Computed values

## Ti$_2$RhZn (Fm-3m)
PBEsol results
volume: 14.8 Å³/atom

## Mo$_2$SiGe (Pmmm)
PET-OMAD-S (machine-learned potential) results
shear modulus (Hill average): 61.97 GPa
Young's modulus (Hill average): 168.3 GPa
Poisson's ratio (Hill average): 0.358
longitudinal speed of sound in a polycrystal: 5.808 km/s
transverse speed of sound in a polycrystal: 2.731 km/s
elastic Debye temperature: 374.2 K

## Sr$_2$F$_2$ClBr (P4mm)
AM05 results
calculated band gap: 5.51 eV

## antiperovskite Sr$_3$SnO (Pm-3m), +1.6% uniaxial strain along [001]
HSE12 results
volume: 27.5 Å³/atom

## SrCdOTe (P6$_3$mc)
r²SCAN results
lowest optical phonon at the zone centre (negative if imaginary): 38.61 cm⁻¹
mean electronic relative permittivity: 5.481
long-wavelength refractive index (mean over directions): 2.341

## Na$_2$HOCl (P2$_1$/m)
r²SCAN+D3(BJ) results
remark: doubtful
hole mass (harmonic mean over directions): 2.242 m_e

## tellurium(VI) oxide (TeO$_3$) (R-3c), +3% uniaxial strain along [0001]
r²SCAN results
volume: 11.5 Å³/atom
expt.: unstrained TeO3 (R-3c): volume 11.27 Å³/atom (diffraction)

## Si$_3$GeC$_6$ (Cm), -0.75% biaxial strain in the (100) plane
PBEsol results
volume: 9.9 Å³/atom

## Nb4Au (I4/m)
HSE06 results
volume: 17.8 Å³/atom

## PtIr$_2$Cu$_3$ (P-6m2), +1.5% biaxial strain in the (0001) plane
PBEsol results
volume: 13.4 Å³/atom

## W (Pm-3n), +2.4% biaxial strain in the (110) plane
EAM (force field) results
remark: without LO-TO splitting
highest zone-center phonon: 196 cm-1

## Co$_2$CuAl (I4/mmm)
PET-OMat-S (machine-learned potential) results
elastic constant C44: 111.6 GPa
Poisson's ratio (Hill average): 0.325
longitudinal speed of sound in a polycrystal: 5.696 km/s
transverse speed of sound in a polycrystal: 2.902 km/s
elastic Debye temperature: 427.4 K

## InSiS3 (C2/m)
HSE06+D3(BJ) results
calculated band gap: 2.47 eV

## Ti$_2$Sn$_2$TeS$_3$Se$_4$ (P1)
MACE-MPA-0 (machine-learned potential) results
bulk modulus: 8 GPa

## MoNb3C2N2 (P3m1)
PBEsol results
formation energy: -0.74 eV/atom

## TiTaNi$_2$Al$_4$ (Pmm2)
HSE03+SOC results
calculated band gap: 0.00 eV

## CsNaCdTe$_2$ (I-4m2)
PBEsol results
remark: doubtful
mean electronic relative permittivity: 6.297
long-wavelength refractive index (mean over directions): 2.509

## MoRu$_3$Al$_2$ (Cmmm)
PET-OMat-S (machine-learned potential) results
remark: without LO-TO splitting
highest zone-center phonon: 327 cm-1

## TaNbCN (P-3m1)
PET-MAD-S 1.6 (machine-learned potential) results
shear modulus (Hill average): 151.2 GPa
Young's modulus (Hill average): 375.6 GPa
elastic constant C11: 385.7 GPa
elastic constant C12: 88.29 GPa
elastic constant C13: 207.3 GPa
elastic constant C33: 479.3 GPa

## Nb (R-3m)
r²SCAN results
density of states within about 0.2 eV of the Fermi level: 1.435 states/eV per atom
mean Fermi velocity: 5.842 10⁵ m/s
Drude plasma energy (mean over directions): 9.247 eV
Drude plasma energy (in the basal plane): 9.105 eV
Drude plasma energy (along c): 9.524 eV
resistivity times mean free path, ρλ (mean over directions): 3.946 10⁻¹⁶ Ω m²
expt.: Nb (Im-3m): plasma energy 7.21 eV (from infrared Drude fit, optical), plasma energy 7.91 eV (from infrared Drude fit, optical), product of resistivity and mean free path 3.7 10⁻¹⁶ Ω m² (the empirical constant of Goodman and Kuhn)

## CsRbK2BeAs2 (R3m)
LDA+SOC results
hole mass (harmonic mean over directions): 1.299 m_e
highest zone-centre vibration of the computed cell: 798.1 cm⁻¹
energy of mixing from Cs2K2BeAs2 and Rb2K2BeAs2 in the R-3m structure: 4.119 meV/atom

## BaAgSn3 (I4mm)
HSE06 results
calculated band gap: 0.00 eV

## PdAl2 (I4/mmm)
optPBE-vdW results
formation energy: -0.57 eV/atom

## Nb5VMo2 (C2), -1.5% uniaxial strain along [100]
PBEsol results
lowest optical phonon at the zone centre (negative if imaginary): 156.3 cm⁻¹